With PBE0@PBE, we obtain for KLaSn₂O₆ (#123) (P4/mmm before relaxation) a calculated E_gap of 3.93 eV. With r²SCAN, we obtain for CV₂ (#164) (biaxial ε∥ = +2.25%, (0001) plane) a volume of 11.1 Å^3/atom. In the lab, unstrained CV2 (Pbcn) shows a volume of 10.99 Å³/atom (diffraction). Calculations on rutile VO₂ (-2.4% uniaxial strain parallel to [001]) with PBEsol yield a volume of 9.6 Å^3/atom. When unstrained VO2 (P42/mnm) is measured, the volume is 9.77 Å³/atom (diffraction). Calculations on Rb2MnF6 (Fm-3m) (-0.8% biaxial strain in the (111) plane) with r²SCAN yield a maximum site-projected spin moment of 2.786 Bohr magnetons. Calculations on ScN (#225) (fixed TiN cell) with PBE (remark: without LO-TO splitting) yield a highest phonon wavenumber at q = 0 (without LO–TO splitting) of 452 1/cm. Measurements on ScN (Fm-3m) find a highest zone-centre phonon of 340.7 cm⁻¹ (film, spectroscopic ellipsometry). Calculations on Lu₂Ge₂O₇ (#227) (fixed Lu₂Zr₂O₇ cell) with MACE-MPA-0 (machine-learned potential) yield a longitudinal sound speed in the polycrystalline material of 4.699 km/s, a speed of sound (shear waves, polycrystal) of 2.847 km/s and a Debye characteristic temperature from elastic data of 398.6 K. Calculations on fcc Pd with r²SCAN yield a C44 of 64.17 GPa, a Poisson's ratio (Voigt–Reuss–Hill average) of 0.395, a longitudinal sound speed in the polycrystalline material of 4.502 km/s, a speed of sound (shear waves, polycrystal) of 1.873 km/s and a Debye characteristic temperature from elastic data of 256.1 K. In experiments on it, the C44 is 71.6 GPa (fcc), the Poisson's ratio is 0.39 (296 K, annealed), the longitudinal speed of sound is 4.54 km/s (fcc, 293 K), the transverse speed of sound is 1900 m/s (fcc) and the Debye temperature is 270 K (fcc). Calculations on MgZnCl4 (P-4m2) (-1% uniaxial strain along [110]) with r²SCAN+D3(BJ) yield an avg. transverse strain εT of 0.443 %. Calculations on MnCo₄Ni₃ (#115) (+2% uniaxial strain parallel to [001]) with revTPSS yield a net spin moment of 1.50 μ_B/atom. With PBE, we obtain for ZnSiN₂ (#156) a compression modulus of 168 GPa. Calculations on TiCrN₂ (#166) with PET-OMat-S (machine-learned potential) yield a volume of 9.1 Å^3/atom. With r²SCAN, we obtain for CdGePSb (#160) an average DOS within approximately ±0.2 eV of the Fermi level of 0.498 states/eV per atom and a Fermi velocity averaged over the Fermi surface of 4.084 10⁵ m/s. With Stillinger-Weber (force field), we obtain for Hg2SeTe (P-4m2) a volume of 30.8 Å^3/atom. With PBEsol, we obtain for CoCuSn2 (P-3m1) (-0.5% biaxial strain in the (11-20) plane) an average DOS within approximately ±0.2 eV of the Fermi level of 0.629 states/eV per atom, a Fermi velocity averaged over the Fermi surface of 5.476 10⁵ m/s, a strain energy of 0.533 meV atom⁻¹ and a mean in-plane stress σ∥ (positive = tensile) of -0.796 GPa. With MACE-MPA-0 (machine-learned potential), we obtain for Zn₆Te₅Se (#157) a G_Hill of 21.38 GPa, an aggregate Young's modulus Y (VRH) of 55.76 GPa, a C11 of 77.50 GPa, a C12 of 36.97 GPa, a C13 of 26.23 GPa and a C33 of 92.71 GPa. With PBEsol, we obtain for BaCaTi₂O₆ (#225) a lattice parameter along the a axis of 7.839 angstrom, a theoretical density of 5.089 g/cm3, a nearest-neighbor distance averaged over all atoms of 2.122 angstrom, a shortest bond length from Ba to its first coordination sphere of 2.772 angstrom and a maximum distance from Ba to its first-shell neighbors of 2.772 angstrom. Calculations on TaW₂Cr₂ (#139) with PBE yield an enthalpy of formation of 0.07 eV per atom. With revPBE, we obtain for BaPbZr₂O₆ (#123) (biaxial ε∥ = -0.5%, (001) plane) a calculated minimum vertical band gap of 3.417 eV. With MACE-MPA-0 (machine-learned potential), we obtain for FePdNi (#44) (-1% uniaxial strain parallel to [010]) a strain energy of 0.342 meV atom⁻¹ and an applied uniaxial stress (σ > 0 for tension) of -0.793 GPa. With PBEsol, we obtain for Ru₂Co₂NiSi₁₀ (#8) (biaxial ε∥ = +1%, (001) plane) a lattice parameter along the a axis of 11.91 angstrom, a length of lattice vector b of 5.852 angstrom, a lattice constant c of 8.310 angstrom, a theoretical density of 5.381 g/cm3, a nearest-neighbor distance averaged over all atoms of 2.324 angstrom and a shortest bond length from Co to its first coordination sphere of 2.298 angstrom. Calculations on ZnIn₂S₄ (#82) with r²SCAN yield an enthalpy of formation of -0.82 eV per atom. Calculations on ordered GeS₀.₃₇₅Se₀.₆₂₅ (#12) (P = 1.5 GPa) with PBE yield a volume of 21.1 Å^3/atom. With PBEsol, we obtain for PbMgSSe (P4/mmm) an enthalpy of formation of -0.80 eV per atom. With PBEsol, we obtain for TaNbN (P3m1) (+0.5% uniaxial strain along [0001]) a lattice parameter along the a axis of 3.092 angstrom, a lattice constant c of 4.834 angstrom, a theoretical density of 11.95 g/cm3, a nearest-neighbor distance averaged over all atoms of 2.154 angstrom, a shortest bond length from N to its first coordination sphere of 2.150 angstrom and a maximum distance from N to its first-shell neighbors of 2.161 angstrom. Calculations on antifluorite Li₂Se with r²SCAN yield a calculated E_gap of 3.48 eV. Calculations on MnFePt₂ (#119) (-1% uniaxial strain parallel to [001]) with RPBE yield a net spin moment of 0.13 μ_B/atom. Calculations on a 2D form of HfSSe with r²SCAN (remark: doubtful) yield an ionization potential of 6.15 eV. Calculations on ScGaAl₂N₄ (#99) (-3% uniaxial strain parallel to [100]) with PBE yield a volume of 9.5 Å^3/atom. Calculations on TiO₂ (#141) (fixed HfO₂ cell) with PBEsol yield a conduction-band effective mass of 0.74 m_0. Measurements on unstrained TiO2 (anatase, I41/amd) find an electron mass of 1 m_e (smallest effective mass, slightly oxygen-deficient). Calculations on Sc₂TiBiO₆ (#146) with PBEsol yield a lattice parameter along the a axis of 5.454 angstrom, a lattice constant c of 14.33 angstrom, a theoretical density of 5.974 g/cm3, a nearest-neighbor distance averaged over all atoms of 2.038 angstrom, a shortest bond length from Bi to its first coordination sphere of 2.289 angstrom and a maximum distance from Bi to its first-shell neighbors of 2.289 angstrom. With PBE+D3(BJ), we obtain for NaGaS2 (P-6m2) (on the lattice of InGaS2) an average DOS within approximately ±0.2 eV of the Fermi level of 0.641 states/eV per atom. With PBE, we obtain for GaBO2S (Ima2) a calculated minimum vertical band gap of 2.253 eV.